First-principles data

Experiment gives unstrained BN (h-BN, P63/mmc) a band gap of 5.9 eV (approximate). BN (boron nitride) (Fmm2, No. 42) (+4.5% biaxial strain in the (010) plane) was studied in HSE03, where its computed band gap equals 4.1 eV. Experimentally, AgAlO2 (Pna21) at ambient pressure has a band gap of 2.83 eV. AgAlO2 (R3m) (at 4.5 GPa) was studied in GW (G₀W₀@PBE), where its computed band gap equals 2.2 eV. Within HSE06, Lu<sub>4</sub>AlNbO<sub>10</sub> (Cc, No. 9) is found to have a computed band gap of 5.1 eV. Within PBE, NbMoN<sub>2</sub> (P-3m1, No. 164) (-1% biaxial strain in the (0001) plane) is found to have a computed band gap of 0.0 eV. Pb<sub>5</sub>GeSi<sub>2</sub> (Cm, No. 8) (on the lattice of Sn5GeSi2) was studied in PBEsol, where its computed band gap equals 0.0 eV. Measurements on SiC (F-43m) find a band gap of 2.3 eV. 3C-SiC (F-43m) was studied in GW (G₀W₀@PBE), where its computed band gap equals 2.2 eV. InGaGe (P6<sub>3</sub>/mmc, No. 194) (on the lattice of InAlGe) was studied in PBEsol, where its computed band gap equals 0.0 eV. Within r2SCAN, Ni<sub>2</sub>Al<sub>5</sub> (P6<sub>3</sub>/mmc, No. 194) is found to have a computed band gap of 0.0 eV. Within PBE0, ordered Ba0.5Sr0.5HfO3 (#123) is found to have a computed band gap of 6.0 eV. Experimentally, unstrained Ag3AsS3 (R3c) has a band gap of 2.0 eV (approximate). Within PBE, Ag3AsS3 (R3c) (-1.2% biaxial strain in the (0001) plane) is found to have a computed band gap of 1.1 eV. Within PBE, CuSnZn<sub>2</sub>O<sub>4</sub> (C2/m, No. 12) is found to have a computed band gap of 0.0 eV. Within PBE0@PBE, ZnSnO<sub>2</sub> (Pmm2, No. 25) (at 2 GPa) is found to have a computed band gap of 2.6 eV. KOs<sub>2</sub>S<sub>6</sub> (Fd-3m, No. 227) was studied in HSE06, where its computed band gap equals 0.0 eV. In experiments on unstrained BeO (P63mc), the band gap is 10.4 eV. Within GW (G₀W₀@LDA), alpha-beryllia (+1.6% uniaxial strain along [0001]) is found to have a computed band gap of 10.5 eV. L10 PdFe (P4/mmm) (no spin) was studied in LDA, where its computed band gap equals 0.0 eV. In the lab, Se (P3121) shows a band gap of 1.87 eV (trigonal). Se (selenium) (P3<sub>1</sub>21, No. 152) was studied in PBE (remark: doubtful: it relaxed to a cell whose proportions differ from the given one's by over 8%), where its computed band gap equals 1.0 eV. Within LDA, Nb5N6 (P63/mcm) (+2% biaxial strain in the (11-20) plane) is found to have a computed band gap of 0.0 eV. AgIn<sub>4</sub> (I4/mmm, No. 139) was studied in LDA, where its computed band gap equals 0.0 eV. In<sub>2</sub>AlPAs<sub>2</sub> (Cm, No. 8) was studied in PBE+D3(BJ), where its computed band gap equals 0.7 eV. As measured, MnSi (P213) has a band gap of 0 eV (a metal, no gap). MnSi (F-43m) was studied in optB88-vdW, where its computed band gap equals 0.0 eV. BaAlSiH (P3m1, No. 156) (+3% biaxial strain in the (10-10) plane) was studied in GW (G₀W₀@PBE) (remark: doubtful: the step to a band edge, which was taken from another method's bands, may not hold here), where its computed band gap equals 1.0 eV. SrPbZrTiO<sub>6</sub> (P4mm, No. 99) (+3% uniaxial strain along [001]) was studied in GW (G₀W₀@PBE), where its computed band gap equals 3.6 eV. In the lab, WMoS4 (alloy, P63/mmc) shows a band gap of 1.4 eV (photoluminescence at ambient conditions). Within HSE06@PBE, WMoS4 (P-6m2) is found to have a computed band gap of 1.4 eV. As measured, ZrSiO4 (I41/amd) has a band gap of 6.5 eV (body-centred tetragonal, approximate). zircon (ZrSiO<sub>4</sub>) was studied in HSE06@PBE, where its computed band gap equals 6.7 eV.